cubic NbC, (0 0 1) surface, 11.2 Å thin film; r2SCAN (remark: doubtful: it includes the strain energy of another functional's geometry); surface energy: 1.6 J/m2; vs experiment: NbC (Fm-3m): mean surface energy 2.35 J/m²
Cd2STe (P3m1), under +3% of biaxial strain in the (0001) plane (on the ordered crystal's own axes); HSE06+D3(BJ); calculated widest gap near the Fermi level: 1.031 eV; calculated gap between filled and empty levels: 1.031 eV
orthorhombic BAl$_2$P$_2$As (Imm2, No. 44), (1 0 0) surface, 3.7 Å thin film; SCAN (remark: doubtful: it includes the strain energy of another functional's geometry); surface energy: 0.8 J/m2
trigonal Y$_2$InN$_3$ (P$\bar{3}$m1, No. 164); HSE06@PBE; calculated widest gap near the Fermi level: 2.425 eV; calculated gap between filled and empty levels: 2.425 eV
LiAg, (110)-cut slab, approximately 13 Å thick; PBEsol; calculated band gap: 0.0 eV
orthorhombic Ag$_2$SO$_4$, (0 1 0) surface, 5.7 Å thin film; HSE06@PBE; calculated band gap: 3.1 eV; vs experiment: bulk Ag2SO4 (orthorhombic, Fddd): band gap 3.86 eV (powder, 300 K, UV-vis-NIR diffuse reflectance)
chalcopyrite AgInS$_2$, (1 1 0) surface, 8.2 Å thin film; PBEsol; surface energy: 0.4 J/m2
rhombohedral Sc$_2$GaAlO$_6$ (R3, No. 146); PBE; volume: 11 Å³/atom
monoclinic MgZnO$_2$ (Cm, No. 8), La$_{\mathrm{Mg}}$ (site 4 of 4), 1/8 substitution; r2SCAN; lattice constant a: 21.66 Å; lattice constant b: 3.342 Å; lattice constant c: 5.697 Å; mean distance from the doped site to its 4 nearest neighbours: 2.261 Å; change in volume per atom: 5.191 %
H4CdZnO4 (P2/m), sheet, 1 layer; LDA; ionization energy: 4.3 eV
rutile CrO$_2$, (1 0 0) surface, 6.7 Å thin film; PBE; surface energy: 0.9 J/m2
monoclinic ZnZrO$_3$ (C2/m, No. 12); MACE-MPA-0+D3(BJ) (machine-learned potential); formation energy: -2.7 eV/atom